Ga_Al in CoAlO3 in R-3, rhombohedral (1 in 8) was studied in DFT-PBEsol, where its lattice constant a equals 4.800 angstrom, its c-axis lattice parameter equals 12.89 angstrom, its mean distance between the dopant and its 6 nearest neighbours equals 1.981 angstrom and its lattice volume change on a per-atom basis equals 0.813 %.
V_Y× in Be2YN2Br in P-6m2, hexagonal (24-atom cell, from the pure elements) was studied in DFT-PBE, where its E_form equals 3.60 eV.
A neutral Ge vacancy in Heusler LiPd2Ge in Fm-3m (32-atom cell) was studied in rSCAN, where its electronic density of states near the Fermi level (within about 0.4 eV) equals 0.438 states/eV per atom.
Ru2Al3(001) in I4/mmm, tetragonal (14.2 Å film) was studied in DFT-PBE (remark: doubtful), where its electronic density of states near the Fermi level (within about 0.2 eV) equals 0.202 states/eV per atom.
Within DFT (LDA), TiPtSe4 in P-3m1, trigonal is found to have an electronic density of states near the Fermi level (within about 0.4 eV) of 0.322 states/eV per atom.
Within DFT (LDA), Ni2GeSi(010) in Pmc2_1, orthorhombic (16.8 Å film) is found to have a work function φ of 4.70 eV.
ZrMoP2 in P-6m2, hexagonal was studied in DFT-PBE (remark: doubtful: it includes the strain energy of another functional's geometry), where its heat of formation equals -0.95 eV atom⁻¹.
Within LAK, v_V× in VMoN2 in P-6m2, hexagonal (32-atom cell) is found to have an electronic density of states near the Fermi level (within about 0.4 eV) of 0.467 states/eV per atom.
Mg_Zn in β-brass (CuZn) in Pm-3m, cubic (1 in 16) was studied in DFT (r2SCAN), where its electronic density of states near the Fermi level (within about 0.4 eV) equals 0.245 states/eV per atom.
GaAl2As3 in P3m1, trigonal was studied in DFT (r2SCAN), where its heat of formation equals -0.57 eV atom⁻¹.
Within rev-vdW-DF2, V_Ti× in WTiSe2Te2 in P3m1, trigonal (24-atom cell) (remark: doubtful: the average over energy may be far from the value at the Fermi level itself, and can even change the other way) is found to have an electronic density of states near the Fermi level (within about 0.4 eV) of 0.334 states/eV per atom.
ScCuSi(10-10) in P-62m, hexagonal (11.0 Å film) was studied in DFT-PBEsol, where its electronic density of states near the Fermi level (within about 0.2 eV) equals 0.318 states/eV per atom.
InAlO3(10-10) in P6_3/mmc, hexagonal (8.5 Å film) was studied in PBE+D3(BJ), where its IP equals 5.72 eV.
Within HSE06@PBE, O_i× in α-gallia in R-3c, rhombohedral (40-atom cell) is found to have a computed largest energy gap near the Fermi level of 3.894 eV and a computed energy gap between occupied and unoccupied states of 3.894 eV. As measured, undoped Ga2O3 (α, corundum, R-3c) has a band gap of 5.1 eV.
Cu_Li× (5-fold site) in LiCuO in C2/m, monoclinic (24-atom cell) was studied in hybrid DFT (HSE06), where its computed largest energy gap near the Fermi level equals 2.647 eV and its computed energy gap between occupied and unoccupied states equals 2.647 eV.
The (001) surface of Ru2Pt in Immm (4.1 Å film) was studied in r2SCAN+D3(BJ)-ATM (remark: doubtful: it includes the strain energy of another functional's geometry), where its E_surf equals 3.40 J m-2.
Within rev-vdW-DF2, an ultrathin sheet of SnGeSSe in Pmc2_1, orthorhombic (3 layers) is found to have a computed energy band gap of 0.61 eV.
Within revPBE, a (001) slab of gold dioxide (AuO2) (about 7 Å thick) is found to have a computed energy band gap of 0.00 eV.
Within SevenNet-l3i5 (machine-learned potential), Cl_S in potassium lutetium sulfide (KLuS2) in C2/m, monoclinic (under -1.5% of biaxial strain in the (10-10) plane, 1 in 18) is found to have a ΔE_sub of -0.30 eV.
Within HSE06@PBE, S_Se× in CdZnSSe in P3m1, trigonal (under +1% of biaxial strain in the (0001) plane (on the ordered crystal's own axes), 36-atom cell) is found to have a computed largest energy gap near the Fermi level of 2.093 eV and a computed energy gap between occupied and unoccupied states of 2.093 eV. Measurements on Cd0.5Zn0.5S0.5Se0.5 (wurtzite, P63mc) find a band gap of 2.45 eV (film, 300 K, optical transmission).
AgInTeSe in Pmm2 was studied in DFT (r2SCAN), where its V/N equals 31.0 Å^3/atom.
cubic antiperovskite Ca3GeO was studied in DFT-PBE, where its computed energy band gap equals 0.00 eV. In the lab, Ca3GeO (Imma) shows a band gap of 0.8 eV (powder, diffuse reflectance).
Within PET-OMat-S (machine-learned potential), Ir3Ni2PtCu3 in P31m, trigonal is found to have a bulk modulus B of 217 GPa.
A sheet of ZrAsBr in P3m1 (2 layers) was studied in PBE+D3(BJ) (remark: doubtful), where its EA equals 3.60 eV.